With GFN1-xTB (tight binding), we obtain for AgCuCl2 in R3m (remark: without LO-TO splitting) a maximum zone-center phonon frequency (no LO-TO splitting) of 260 cm^-1. Calculations on In7BP6As2 in Pm with MACE-MPA-0+D3(BJ) (machine-learned potential) (remark: without LO-TO splitting) yield a maximum zone-center phonon frequency (no LO-TO splitting) of 519 cm^-1. With DFT-PBE, we obtain for tetragonal Si3Sn in P-4m2, tetragonal (+0.8% biaxial strain parallel to (001)) (remark: without LO-TO splitting) a maximum zone-center phonon frequency (no LO-TO splitting) of 436 cm^-1. Calculations on trigonal GaAlN2 in P3m1, trigonal with DFT-PBEsol (remark: without LO-TO splitting) yield a maximum zone-center phonon frequency (no LO-TO splitting) of 767 cm^-1. With r²SCAN+D4, we obtain for beta-Si3N4 (remark: without LO-TO splitting) a maximum zone-center phonon frequency (no LO-TO splitting) of 1076 cm^-1. When Si3N4 (P63/m) is measured, the highest zone-centre phonon is 1047 cm⁻¹ (Raman). With EAM (force field), we obtain for orthorhombic Fe2CoPd3Ni2 in Pmmm, orthorhombic (remark: without LO-TO splitting) a maximum zone-center phonon frequency (no LO-TO splitting) of 259 cm^-1. With DFT-PBE, we obtain for a two-dimensional structure of GeF4 (remark: without LO-TO splitting) a maximum zone-center phonon frequency (no LO-TO splitting) of 827 cm^-1. Calculations on HfMoN2 in P-6m2 (+2% biaxial strain in the (0001) plane) with DFT-r2SCAN (remark: without LO-TO splitting) yield a maximum zone-center phonon frequency (no LO-TO splitting) of 510 cm^-1. Calculations on monoclinic Ba4Mg2P3Cl3 in C2/m, monoclinic with SevenNet-l3i5 (machine-learned potential) (remark: without LO-TO splitting) yield a maximum zone-center phonon frequency (no LO-TO splitting) of 436 cm^-1. Calculations on rock-salt ZnO in Fm-3m, cubic (+1% biaxial strain parallel to (111)) with DFT-PBE (remark: without LO-TO splitting) yield a maximum zone-center phonon frequency (no LO-TO splitting) of 199 cm^-1. Experimentally, ZnO (P63mc) has a highest zone-centre phonon of 552 cm⁻¹ (the silent B1 mode, at 10 K, by inelastic neutron scattering, on a single crystal). Calculations on LaNbO4 in I41/a (at 6 GPa) with PET-MAD-S 1.6 (machine-learned potential) (remark: without LO-TO splitting) yield a maximum zone-center phonon frequency (no LO-TO splitting) of 772 cm^-1. Experimentally, LaNbO4 (C2/c) has a highest zone-centre phonon of 803 cm⁻¹ (at room temperature, by Raman spectroscopy, on a polycrystal). Calculations on cubic FeCoPd2 in Fm-3m, cubic with EAM (force field) (remark: without LO-TO splitting) yield a maximum zone-center phonon frequency (no LO-TO splitting) of 229 cm^-1. With DFT-PBE, we obtain for cubic RbMgF3 in Pm-3m, cubic (in the CsMgF3 lattice) (remark: without LO-TO splitting) a maximum zone-center phonon frequency (no LO-TO splitting) of 292 cm^-1. With PET-OMAD-S (machine-learned potential), we obtain for hcp Pd (+1% biaxial strain parallel to (10-10)) (remark: without LO-TO splitting) a maximum zone-center phonon frequency (no LO-TO splitting) of 217 cm^-1. With DFT-PBEsol, we obtain for trigonal WMo2 in P-3m1, trigonal (+1.2% biaxial strain parallel to (0001)) (remark: without LO-TO splitting) a maximum zone-center phonon frequency (no LO-TO splitting) of 231 cm^-1. Calculations on tetragonal InSnTe2 in P4/mmm, tetragonal (-1% biaxial strain parallel to (001)) with MACE-MPA-0 (machine-learned potential) (remark: without LO-TO splitting) yield a maximum zone-center phonon frequency (no LO-TO splitting) of 80 cm^-1. With PBE+D3, we obtain for B1 SrS (remark: without LO-TO splitting) a maximum zone-center phonon frequency (no LO-TO splitting) of 180 cm^-1. Experiment gives it a zone-centre TO phonon of 185 cm⁻¹. Calculations on tetragonal IrRu2NiGe2 in P-4m2, tetragonal with SevenNet-l3i5 (machine-learned potential) (remark: without LO-TO splitting) yield a maximum zone-center phonon frequency (no LO-TO splitting) of 258 cm^-1. Calculations on orthorhombic Al2PAs in Pmn2_1, orthorhombic with DFT-PBEsol (remark: without LO-TO splitting) yield a maximum zone-center phonon frequency (no LO-TO splitting) of 418 cm^-1. Calculations on monoclinic Sn2HfGeN4 in Cm, monoclinic with PET-OMat-S (machine-learned potential) (remark: without LO-TO splitting) yield a maximum zone-center phonon frequency (no LO-TO splitting) of 751 cm^-1. With PET-OMat-S (machine-learned potential), we obtain for monoclinic Si8C5Ge3 in Cm, monoclinic (remark: without LO-TO splitting) a maximum zone-center phonon frequency (no LO-TO splitting) of 781 cm^-1. With PET-OMAD-S+D3(BJ) (machine-learned potential), we obtain for CdI2-type NiO2 (+1.5% biaxial strain parallel to (0001)) (remark: without LO-TO splitting) a maximum zone-center phonon frequency (no LO-TO splitting) of 625 cm^-1. Calculations on orthorhombic In2GaP3 in Imm2, orthorhombic with DFT-PBEsol (remark: without LO-TO splitting) yield a maximum zone-center phonon frequency (no LO-TO splitting) of 361 cm^-1. Calculations on trigonal ScCu2AlO4 in P-3m1, trigonal (in the ScCu2GaO4 lattice) with DFT-PBE (remark: without LO-TO splitting) yield a maximum zone-center phonon frequency (no LO-TO splitting) of 697 cm^-1. Calculations on BaCd2Sb2 in P-3m1 with PET-OMAD-S (machine-learned potential) (remark: without LO-TO splitting) yield a maximum zone-center phonon frequency (no LO-TO splitting) of 138 cm^-1. Calculations on a two-dimensional structure of InS with DFT-PBE (remark: without LO-TO splitting) yield a maximum zone-center phonon frequency (no LO-TO splitting) of 280 cm^-1. Calculations on B2 ZrPd with DFT (LDA) (remark: without LO-TO splitting) yield a maximum zone-center phonon frequency (no LO-TO splitting) of 155 cm^-1. With DFT-PBEsol, we obtain for tetragonal WMoO6 in P4cc, tetragonal (-1.5% biaxial strain parallel to (100)) (remark: without LO-TO splitting) a maximum zone-center phonon frequency (no LO-TO splitting) of 1043 cm^-1. Calculations on a two-dimensional structure of GaSe (uniaxial Δa/a0 = +1.5% at fixed transverse dimensions, with a the shortest lattice vector) with DFT-PBEsol (remark: without LO-TO splitting) yield a maximum zone-center phonon frequency (no LO-TO splitting) of 309 cm^-1. Calculations on hexagonal ZrN in P6_3/mmc, hexagonal with DFT-PBEsol (remark: without LO-TO splitting) yield a maximum zone-center phonon frequency (no LO-TO splitting) of 642 cm^-1. With SevenNet-0 (machine-learned potential), we obtain for trigonal HgZn5O6 in P3m1, trigonal (remark: without LO-TO splitting) a maximum zone-center phonon frequency (no LO-TO splitting) of 532 cm^-1. Calculations on monoclinic SnWO5 in Cm, monoclinic with PET-MAD-S 1.6 (machine-learned potential) (remark: without LO-TO splitting) yield a maximum zone-center phonon frequency (no LO-TO splitting) of 936 cm^-1.